In the lab, unstrained Al4C3 (R-3m) shows a volume of 11.42 Å³/atom (diffraction). Within SCAN, rhombohedral tetraaluminium tricarbide in R3̄m, #166 (-1.5% biaxial strain in the (0001) plane) is found to have a volume of 11 Å³ per atom.
Measurements on unstrained SiO2 (P3221) find a volume of 12.58 Å³/atom (298 K, diffraction). quartz (silicon(IV) oxide) in P3₁21, #152 (-0.75% biaxial strain in the (0001) plane) was studied in non-SCC DFTB (tight binding), where its volume equals 12 Å³ per atom.
Within DFT-PBEsol, HfTaC₂ in P4/mmm, #123 is found to have an elastic constant C13 of 125.2 GPa, an elastic constant C33 of 657.2 GPa and an elastic constant C44 of 189.4 GPa.
Within SevenNet-l3i5 (machine-learned potential), strontium hafnium oxide (SrHfO₃) in P4/mbm, #127 is found to have a volume of 14 Å³ per atom.
Within DFT-PBEsol, AuNiPdSn in P3m1, #156 (-2.4% biaxial strain in the (11-20) plane) (remark: doubtful) is found to have a shortest distance from Ni to its first shell of neighbours of 2.477 Å.
Sc₂In₂AlN₅ in R3m, #160 was studied in DFT-PBEsol, where its formation energy equals -1.0 eV per atom.
Within LDA (VWN), SrCaAl2O6 in P4/mmm (-0.75% uniaxial strain along [001]) is found to have a density of states within about 0.2 eV of the Fermi level of 0.643 states/eV per atom.
As measured, unstrained ZnS (wurtzite 2H, P63mc) has a = 3.82, c = 6.26 Å (synthetic) and a density of 4.09 g/cm³ (X-ray density). Within DFT (r2SCAN), wurtzite ZnS in P63mc (+1% biaxial strain in the (0001) plane) is found to have a lattice constant a of 3.841 Å, a lattice constant c of 6.208 Å, a density of 4.079 g/cm³, a mean distance to the nearest neighbour of 2.341 Å, a shortest distance from Zn to its first shell of neighbours of 2.341 Å and a longest distance from Zn to its first shell of neighbours of 2.346 Å.